{"compound": "Ni3Ag", "space_group": "Pm-3m, cubic", "method": "PBEsol", "calculated band gap [eV]": 0.00}
{"compound": "Si5C", "space_group": "I-4m2", "system": "(100) surface, 5.4 Å film, hydrogen-capped", "method": "PBEsol+D3(BJ)", "ionization energy [eV]": 4.12}
{"compound": "CdZnTe2", "space_group": "Pmn21", "system": "(100) surface, 6.8 Å film", "method": "PBE", "ionization energy [eV]": 5.47}
{"compound": "SrAl4", "space_group": "I4/mmm", "system": "(100) surface, 13.2 Å film", "method": "r²SCAN+D4", "electron work function [eV]": 3.65, "experiment": "SrAl4 (body-centred tetragonal, I4/mmm): work function 3.05 eV (film, (001) face, UPS secondary electron cutoff)"}
{"compound": "PdNiSi2", "space_group": "Pmc2_1, orthorhombic", "system": "(010) surface plane, t_film = 11.7 Å", "method": "PBEsol", "electronic DOS in a window of about ±0.2 eV centered on the Fermi energy [states/eV per atom]": 0.456}
{"compound": "ordered Hf0.5Zr0.5N", "space_group": "P-6m2, hexagonal", "method": "PBE", "electronic DOS in a window of about ±0.4 eV centered on the Fermi energy [states/eV per atom]": 0.248}
{"compound": "Bi2O2Se", "space_group": "I4/mmm, tetragonal", "system": "(101) surface plane, t_film = 3.7 Å", "method": "PBE+D3(BJ)", "remark": "doubtful: it includes the strain energy of another functional's geometry", "surface energy σ [J/m2]": 0.62}
{"compound": "fluorite CdF2", "system": "(110) surface plane, t_film = 11.2 Å", "method": "HSE06@PBE", "electron affinity [eV]": 3.80, "experiment": "CdF2 (fluorite, Fm-3m): electron affinity 4 eV (single crystal, photoemission yield)"}
{"compound": "Ge3SnSi2N8", "space_group": "Pm, monoclinic", "method": "MACE-MPA-0 (machine-learned potential)", "bulk modulus B0 [GPa]": 163}
{"compound": "InGaAlN3", "space_group": "P3m1, trigonal", "system": "neutral Al antisite on the Ga site (Al_Ga) (site 1 of 2), 36-atom simulation cell, with respect to the elemental phases", "method": "SevenNet-l3i5+D3(BJ) (machine-learned potential)", "energy of formation [eV]": -1.74}
{"compound": "perovskite KNiF3", "space_group": "Pm-3m, cubic", "system": "neutral Ni vacancy (V_Ni), 40-atom simulation cell, with respect to the elemental phases", "method": "r2SCAN", "remark": "doubtful", "energy of formation [eV]": 4.67}
{"compound": "L12 PtAu3", "method": "SCAN", "remark": "doubtful", "electronic DOS in a window of about ±0.4 eV centered on the Fermi energy [states/eV per atom]": 0.435}
{"compound": "CoNiAl2", "space_group": "P4/mmm, tetragonal", "system": "(110) surface plane, t_film = 8.2 Å", "method": "LDA", "magnetization M [μB per atom]": 0.00}
{"compound": "InPb4Te5", "space_group": "I4/mmm", "system": "(100) surface, 9.0 Å film", "method": "PBE", "electron work function [eV]": 3.98}
{"compound": "ordered Si2.5Ge0.5C2", "space_group": "Cm, monoclinic", "system": "N substituting for C (N_C) (site 4 of 4), 8.33% N doping", "method": "r2SCAN", "electronic DOS in a window of about ±0.4 eV centered on the Fermi energy [states/eV per atom]": 0.121}
{"compound": "InAl2AsSb2", "space_group": "Cm, monoclinic", "method": "PBE", "remark": "without LO-TO splitting", "highest phonon wavenumber at q = 0 (without LO–TO splitting) [1/cm]": 326}
{"compound": "AlBNP", "space_group": "P3m1, trigonal", "system": "(11-20) surface plane, t_film = 6.3 Å", "method": "rev-vdW-DF2", "ionization energy [eV]": 5.56}
{"compound": "LaSO", "space_group": "Cmce, orthorhombic", "system": "(110) surface plane, t_film = 8.0 Å", "method": "PBEsol+D3(BJ)", "ionization energy [eV]": 3.82}
{"compound": "Ga2AlP2As", "space_group": "P3m1, trigonal", "system": "(11-20) surface plane, t_film = 5.9 Å", "method": "PET-OMAD-S (machine-learned potential)", "surface energy σ [J/m2]": 0.86}
{"compound": "Pt", "space_group": "Fm-3m", "method": "r²SCAN+D3(BJ)", "remark": "doubtful", "electronic DOS in a window of about ±0.4 eV centered on the Fermi energy [states/eV per atom]": 1.430}
{"compound": "cubic AlN", "space_group": "F-43m, cubic", "method": "SCAN", "remark": "doubtful: it includes the strain energy of another functional's geometry", "heat of formation [eV/atom]": -1.68, "experiment": "AlN (P63mc): formation enthalpy -318 kJ/mol (298.15 K)"}
{"compound": "SrAgNiAs2", "space_group": "I-4m2, tetragonal", "system": "(100) surface plane, t_film = 8.5 Å", "method": "PBE", "electron work function [eV]": 3.78}
{"compound": "InGaAs2", "space_group": "P-4m2", "method": "r2SCAN", "calculated largest energy gap near the Fermi level [eV]": 0.387, "calculated E_LUMO − E_HOMO [eV]": 0.387, "experiment": "Ga0.5In0.5As (alloy, F-43m): band gap 0.81 eV"}
{"compound": "hexagonal FeGe", "space_group": "P6/mmm", "system": "(10-10) surface, 14.3 Å film", "method": "PBE", "magnetization M [μB per atom]": 0.80}